Calculated properties

PBE0 predicts that cubic HfNiGe (space group F-43m) has a calculated minimum direct band gap of 2.356 eV.

GW (G0W0@PBE) predicts that B1 strontium oxide (+1% biaxial strain in the (111) plane) has a calculated minimum direct band gap of 5.006 eV. As measured, SrO (Fm-3m) has a smallest direct gap of 5.79 eV (at X, at an unstated temperature, by optical measurements, on a single crystal).

GW (G0W0@PBE) predicts that SiSn (space group P3m1) has a calculated minimum direct band gap of 0.911 eV.

DFT-LDA predicts that Cu2InAlO4 (space group R-3m) has a calculated minimum direct band gap of 1.383 eV.

HSE06 hybrid DFT gives Sc2AlN3 (space group P-3m1) a calculated minimum direct band gap of 3.033 eV.

HSE06 hybrid DFT gives Rb2NaRhF6 (space group Fm-3m) (on the lattice of K2NaRhF6) a calculated minimum direct band gap of 4.546 eV.

DFT (PBEsol) predicts that orthorhombic GeSi<sub>3</sub> (space group Fmm2) (+1% uniaxial strain along [100]) (remark: doubtful: the gap is so narrow that the bands may be crossed or inverted) has a calculated minimum direct band gap of 0.131 eV.

HSE06@PBE gives cubic K<sub>2</sub>Te (potassium telluride) (space group Fm-3m) a calculated minimum direct band gap of 2.988 eV.

HSE06@PBE predicts that cubic aluminum phosphide (+0.8% uniaxial strain along [001]) has a calculated minimum direct band gap of 4.114 eV. In the lab, unstrained AlP (zincblende, F-43m) shows a smallest direct gap of 3.62 eV (298 K).

GW (G0W0@PBE) gives cubic LiF (lithium fluoride) (space group Fm-3m) (-0.5% biaxial strain in the (111) plane) a calculated minimum direct band gap of 13.62 eV. Experimentally, unstrained LiF (NaCl structure, Fm-3m) has a band gap of 13.6 eV.

GW (G0W0@PBE) gives tetragonal InAlP<sub>2</sub> (space group P-4m2) (on the lattice of GaAlP2) a calculated minimum direct band gap of 2.425 eV. In the lab, Al0.5In0.5P (alloy, F-43m) shows a smallest direct gap of 2.69 eV (film, 5 K).

HSE06@PBE predicts that hexagonal diamond silicon (space group P6<sub>3</sub>/mmc) has a calculated minimum direct band gap of 1.686 eV. Experiment gives Si (Fd-3m) a smallest direct gap of 3.4 eV (298 K, at Γ).